{"compound": "CaZn2As2", "space_group": "P-3m1", "system": "biaxially strained by -2% in the (0001) plane", "method": "GGA-PBEsol", "unit-cell parameter a [Å]": 4.042, "c-axis lattice parameter [Å]": 6.994, "theoretical density [g/cm3]": 5.381, "mean nearest-neighbor separation [Å]": 2.564, "minimum first-shell distance around Zn [Å]": 2.469, "distance from Zn to its farthest first-shell neighbor [Å]": 2.592, "lab value": "unstrained CaZn2As2 (CaAl2Si2 type, P-3m1): density = 5.06 g/cm³ (X-ray density, X-ray diffraction); unstrained CaZn2As2 (P-3m1): a = 4.162, c = 7.01 Å (diffraction)"}
{"compound": "Pt3O8", "space_group": "R-3", "method": "r²SCAN", "unit-cell parameter a [Å]": 7.040, "c-axis lattice parameter [Å]": 8.160, "theoretical density [g/cm3]": 10.14, "mean nearest-neighbor separation [Å]": 1.943}